At the r²SCAN level, triclinic LaMo<sub>6</sub>Se<sub>4</sub>S<sub>4</sub> (P1, no. 1) shows a ΔH<sub>f</sub> of -1.01 eV per atom.
At the r²SCAN level, tetragonal RuPd<sub>2</sub>Pt (P4mm, no. 99) shows a density of states at the Fermi level with spin-orbit coupling of 1.12 per eV per atom.
At the r²SCAN level, hexagonal Dy<sub>5</sub>NiPb<sub>3</sub> (P6<sub>3</sub>/mcm, no. 193) shows an average Bader charge of Dy of 1.41 e, an average Bader charge of Ni of -1.53 e and an average Bader charge of Pb of -1.83 e.
At the r2SCAN + spin-orbit coupling level, triclinic K<sub>4</sub>SnSiS<sub>6</sub> (P1, no. 1) shows a SOC-induced valence-band spin splitting of 14 meV and a CB spin splitting of 0.00 meV.
According to r²SCAN, orthorhombic Ca<sub>2</sub>Au<sub>3</sub>Al<sub>2</sub> (Cmcm, no. 63) has an interband imaginary permittivity ε″ at 3 eV of 9.6 and an interband imaginary permittivity ε″ at 5 eV of 5.3.
At the r²SCAN level, tetragonal TaNbMnRu (P4mm, no. 99) shows an interband imaginary permittivity ε″ at 0.5 eV of 81, an interband imaginary permittivity ε″ at 0.75 eV of 61, an interband imaginary permittivity ε″ at 1 eV of 32, an interband imaginary permittivity ε″ at 1.25 eV of 22, an interband imaginary permittivity ε″ at 1.5 eV of 24 and an interband imaginary permittivity ε″ at 2 eV of 27.
According to r2SCAN+rVV10, monoclinic KGaCl<sub>3</sub> (P2<sub>1</sub>/c, no. 14) has a valence-band hole effective mass at an angle of 9° to a of 7.7 m0, a hole effective mass at 9° from the c* axis of 11 m0 and a hole eff. mass (b direction) of 16 m0.
At the r2SCAN+rVV10 level, triclinic ReHCl<sub>6</sub> (P-1, no. 2) shows a ΔH<sub>f</sub> of -0.79 eV per atom.
According to r²SCAN, triclinic Mg<sub>2</sub>In<sub>3</sub>Sn<sub>2</sub> (P-1, no. 2) has a main component V<sub>zz</sub> of the EFG tensor at Mg of 0.15 ×10²¹ V/m², an EFG asymmetry parameter η at the Mg site of 0.25, a Mg quadrupolar coupling magnitude of 0.735 MHz, a highest nuclear quadrupole resonance frequency of magnesium of 0.218 MHz, a main component V<sub>zz</sub> of the EFG tensor at Sn of 5.81 ×10²¹ V/m² and an EFG asymmetry parameter η at the Sn site of 0.84.
According to r²SCAN, Ra2PdO4 (I4/mmm) has a Ra 6d PDOS at E<sub>F</sub> (states/eV/Ra atom) of 0.050, a Pd 4d PDOS at E<sub>F</sub> (states/eV/Pd atom) of 1.31 and an O 2p PDOS at E<sub>F</sub> (states/eV/O atom) of 0.49.
At the r²SCAN level, SrCaTi2Ge2O10 (P21) shows a Ca quadrupolar coupling magnitude of 4.19 MHz and a highest nuclear quadrupole resonance frequency of calcium of 0.897 MHz.
According to r²SCAN, monoclinic CaRuF<sub>5</sub> (C2/c, no. 15) has an average Bader charge of Ca of 1.71 e, an average Bader charge of Ru of 1.84 e and an average Bader charge of F of -0.71 e.
According to r²SCAN, orthorhombic Hf<sub>2</sub>TiRh<sub>3</sub> (Immm, no. 71) has a second-order elastic constant C<sub>44</sub> of 91.9 GPa, a second-order elastic constant C<sub>55</sub> of 39.7 GPa and a second-order elastic constant C<sub>66</sub> of 89.1 GPa.
According to r²SCAN, TiGaGe (Cmcm) has a real part ε<sub>1</sub> of the complex permittivity for 633 nm light of 9.9 and an Im(ε) at 633 nm of 23.
Experiment gives Eu2MgSi2O7 (P-421m) a saturation moment per atom of 1.1 μB (powder, M(H) up to 9 T at 1.8 K). According to r²SCAN, melilite-type Eu<sub>2</sub>MgSi<sub>2</sub>O<sub>7</sub> has a total magnetic moment per atom of 1.17 μB per atom.
At the r2SCAN shifted to the HSE06 gap level, monoclinic Bi<sub>2</sub>ScRhO<sub>6</sub> (P2<sub>1</sub>/c, no. 14) shows an E<sub>onset</sub> (direct absorption, α = 1/μm) of 3.26 eV, a theoretical E<sub>onset</sub> − E<sub>g</sub> of 0.47 eV, an E<sub>onset</sub> (direct absorption, α = 10/μm) of 3.39 eV, a direct absorption coefficient at 589 nm of 0.00 per μm and an ideal solar cell efficiency η (thickness L = 0.5 μm, direct absorption) of 2.1 %.
At the r2SCAN+U+rVV10 level, rhombohedral Mn<sub>3</sub>PdO<sub>8</sub> (R-3m, no. 166) shows an electron effective mass m* of 1.10 m0.
According to r²SCAN, tetragonal Fe<sub>4</sub>PtAl<sub>5</sub> (P4/mmm, no. 123) has a NN Fe–Al separation of 2.50 Å and a NN Pt–Al separation of 2.65 Å.
At the r²SCAN level, Y8Pd2Pt (C2/m) shows a volume per atom of 26.5 Å³ per atom.
According to r²SCAN, tetragonal PtSi (I4/mcm, no. 140) has a small-sphere absorption in water over the 400–700 nm range of 6.2 μm²/μm³ and a small-sphere absorption in water over the 700–1350 nm range of 11 μm²/μm³.
At the r²SCAN level, orthorhombic MgPdAl (Imma, no. 74) shows an unscreened intraband plasma energy of 5.42 eV, a minimum unscreened plasma energy over polarizations of 4.34 eV, a LSPR quality factor −ε′/ε″ (λ = 633 nm) of 0.30, an opaque-surface solar absorptance α<sub>sol</sub> of 35 %, a daylight transmittance of a 10 nm film of 25 % and a mean imaginary part of the interband dielectric function from 800 to 2500 nm of 36.
According to r²SCAN, monoclinic Mg<sub>2</sub>InGe (P2<sub>1</sub>/m, no. 11) has a 5s orbital population per In atom (occupied states) of 1.4, an E<sub>F</sub>-referenced center of mass of the occupied In 5s partial DOS of -5.47 eV, a 5p orbital population per In atom (occupied states) of 2.5, an E<sub>F</sub>-referenced center of mass of the occupied In 5p partial DOS of -3.38 eV, a 4s orbital population per Ge atom (occupied states) of 1.6 and an E<sub>F</sub>-referenced center of mass of the occupied Ge 4s partial DOS of -8.60 eV.
At the r2SCAN+rVV10 level, tetragonal RbGeBr<sub>2</sub>Cl (P4/mmm, no. 123) shows a NN Ge–Cl separation of 2.59 Å, a NN Ge–Br separation of 2.73 Å and a NN Rb–Br separation of 3.76 Å.
At the r²SCAN level, hexagonal Ca<sub>2</sub>RuGa<sub>3</sub> (P6<sub>3</sub>/mmc, no. 194) shows a second-order elastic constant C<sub>11</sub> of 116 GPa, a second-order elastic constant C<sub>12</sub> of 37.1 GPa, a second-order elastic constant C<sub>13</sub> of 50.6 GPa, a second-order elastic constant C<sub>33</sub> of 180 GPa and a second-order elastic constant C<sub>44</sub> of 56.6 GPa.